Crystal & Space group & System & Functional & Remark & Volume [Å³ per atom] & experiment \\
\hline
Y2Al2Se & R-3m & - & TM & - & 22.6 & - \\
Bi1 In1 S3 & No. 11 & (010) biaxial strain, ε = +0.8% & r2SCAN meta-GGA & - & 26.1 & - \\
Hf2 N1 & No. 141 & - & HSE06 hybrid DFT & - & 15.6 & - \\
FeB-type HfSi & - & - & r2SCAN-L & - & 16.9 & volume 16.97 Å³/atom (diffraction) \\
In6NP2As3 & P3m1 & -1% biaxial strain in the (0001) plane & N12 & - & 24.4 & - \\
Cd2 Pb1 Se4 Zn1 & No. 6 & (001) biaxial strain, ε = -2.4% & HSE06 hybrid DFT & - & 28.1 & - \\
Ca2 H1 N1 & No. 160 & - & PET-MAD-S 1.6+D3(BJ) (machine-learned potential) & - & 15.9 & Ca2 H1 N1 (Fd-3m): volume 16.28 Å³/atom (293 K, diffraction) \\
Ca1 Ir1 La2 & No. 160 & under an applied pressure of 4 GPa & SOGGA & - & 31.0 & - \\
ilmenite-type ZnTiO$_3$ & - & +0.75% [0001] uniaxial strain & r2SCAN meta-GGA & - & 10.3 & - \\
In2 Ti3 & No. 166 & - & SCAN+rVV10 & doubtful & 18.6 & - \\
Al2 N1 P1 & No. 160 & under an applied pressure of 10 GPa & r2SCAN meta-GGA & - & 13.9 & - \\
Ga1 In3 P1 Sb3 & No. 160 & - & MS0 & - & 31.1 & - \\
Ag1 Cs1 Te1 & No. 187 & - & r2SCANh & - & 37.7 & - \\
Mg3 Pd2 Sc3 Si1 & No. 189 & - & PET-OMAD-S (machine-learned potential) & doubtful: it relaxed to a cell whose proportions differ from the given one's by over 8% & 18.9 & - \\
Hf1 S2 Sn1 Te2 & No. 164 & - & rVV10 & - & 27.1 & - \\
Ag1 Ti4 Zn1 & No. 123 & - & DFT (PBEsol) & - & 16.1 & - \\
Mg1 Pb2 Te4 Zn1 & No. 160 & - & HSE06 hybrid DFT & - & 38.2 & - \\
Ag1 K1 O2 & No. 12 & - & SCAN & - & 16.1 & - \\
Eu2 O2 Se1 & No. 164 & -3% [11-20] uniaxial strain & r2SCAN meta-GGA & - & 18.5 & - \\
As1 In5 N2 P2 & No. 160 & - & PET-MAD-S 1.6 (machine-learned potential) & - & 21.8 & - \\
KScTe2 & R3m & - & r2SCAN meta-GGA & - & 32.8 & - \\
Ge4 Si1 Sn7 & No. 156 & (0001) biaxial strain, ε = +0.8% & GFN1-xTB (tight binding) & - & 29.5 & - \\
Ru1 Ti5 & No. 65 & +3% [100] uniaxial strain & CHGNet 0.3.0 (machine-learned potential) & - & 16.5 & - \\
Ge1 Pt1 & No. 166 & - & PET-OMAD-S (machine-learned potential) & - & 17.3 & Ge1 Pt1 (Pnma): volume 16.08 Å³/atom (diffraction) \\
Sr2AgSb & R-3m & - & PBEsol+D3(BJ) & - & 28.2 & - \\
Ni4PtAl5 & P4/mmm & - & DFT (PBEsol) & - & 12.3 & - \\
F6 Sc1 Tl1 & No. 148 & under an applied pressure of 15 GPa & HSE06 hybrid DFT & - & 11.9 & - \\
Ge1 Ta2 & No. 139 & - & HSE06 hybrid DFT & - & 17.0 & - \\
Nb1 Ta1 V3 & No. 8 & - & r2SCAN meta-GGA & - & 15.3 & - \\
Ca1 Hg1 & No. 63 & - & MACE-MPA-0 (machine-learned potential) & - & 28.8 & - \\
Ag1 Cd1 Cu1 Ge1 S3 Se1 & No. 1 & - & PET-OMAD-S+D3(BJ) (machine-learned potential) & - & 20.8 & - \\
As3 B1 Ga4 Sb2 & No. 8 & - & PET-OMat-S (machine-learned potential) & - & 23.8 & - \\